crystal	space group	case	theory	remark	result	experiment
MnGeS2	Pmmm	-	DFT (LDA)	-	largest spin moment on one atom 4.025 μB	-
Na2La2Cr3O10	Immm, no. 71	-	PBE+U	-	largest spin moment on one atom 2.320 μB	-
ordered EuZr0.5Ti0.5O3	P4/mmm, no. 123	-	DFT-PBEsol	-	largest spin moment on one atom 6.559 μB	-
Fe2CoZn10	Fmm2, no. 42	-	DFT-PBE	-	largest spin moment on one atom 2.300 μB	-
Li7Ni9Sb8	Fm-3m, no. 225	-	DFT-PBE	-	largest spin moment on one atom 0.000 μB	-
Sn2FeNbO6	Pmm2, no. 25	-	DFT-PBE	-	largest spin moment on one atom 3.890 μB	-
LiCuCrF6	P42nm, no. 102	-	PBE+U	-	largest spin moment on one atom 2.900 μB	-
cobalt(II) oxide	I-4m2, no. 119	shear strain of +3.6% between the [110] and [001] directions	PBEsol+U	-	largest spin moment on one atom 2.547 μB	unstrained CoO (NaCl type): ordered moment 3.8 μB (for Co, low temperature, type 2 structure, moment 11.5 deg from [001], neutron diffraction)
Gd5GaAl2	I4/mcm, no. 140	-	PBE+U	-	largest spin moment on one atom 7.050 μB	-
SrNiCr3O8	R-3m, no. 166	-	PBE+U	-	largest spin moment on one atom 2.190 μB	-
Cs2Cu3MnO4	Ibam	-	DFT (r2SCAN)	-	largest spin moment on one atom 4.330 μB	-
Rb2InFeF6	Fm-3m, no. 225	-	PBE+U	-	largest spin moment on one atom 4.380 μB	-
barium manganite	R3m, no. 160	+4.5% (0001) biaxial strain	DFT (r2SCAN)	-	largest spin moment on one atom 2.795 μB; mean in-plane stress, positive in tension 10.24 GPa	unstrained BaMnO3 (P63/mmc): ordered moment 1.31 μB (for Mn, 1.7 K, neutron powder diffraction)
olivine lithium iron phosphate	-	+0.8% (100) biaxial strain	DFT-PBE	not the ground state	largest spin moment on one atom 3.603 μB; energy relative to the unstrained cell 0.539 meV/atom; mean in-plane stress, positive in tension 1.309 GPa	unstrained LiFePO4 (olivine, Pnma): ordered moment 3.8 μB (for Fe, neutron diffraction)
ordered MnSe0.5Te0.5	P2/m, no. 10	+3% uniaxial deformation along [001]	hybrid DFT (HSE06)	-	largest spin moment on one atom 4.495 μB	-
calcite-type manganese carbonate	-	(10-10) plane strained biaxially by -1.5%, remaining dimensions unchanged	SCAN	-	largest spin moment on one atom 4.543 μB	unstrained MnCO3 (calcite, R-3c): ordered moment 5 μB (for Mn)
ZnBi2MnO6	R3	-	PBE+U	-	largest spin moment on one atom 3.160 μB	-
Rb4K2Co2O5	C2/m, no. 12	-	PBE+U	-	largest spin moment on one atom 2.520 μB	-
BaLaFe2O5	Pmma, no. 51	-	DFT (r2SCAN)	-	largest spin moment on one atom 3.890 μB	-
SrLaFe3O7	Cmm2, no. 35	-	PBE+U	-	largest spin moment on one atom 4.170 μB	-
RbCr8O16	P-1, no. 2	-	DFT (r2SCAN)	-	largest spin moment on one atom 2.390 μB	-
sodium chromite	C2/m, no. 12	-	PBE+U	-	largest spin moment on one atom 2.887 μB	-
V2OsO6	P42/mnm	-	PBE+U	-	largest spin moment on one atom 1.450 μB	-
V6Mn16Rh7	Fm-3m	-	DFT-PBE	-	largest spin moment on one atom 3.100 μB	-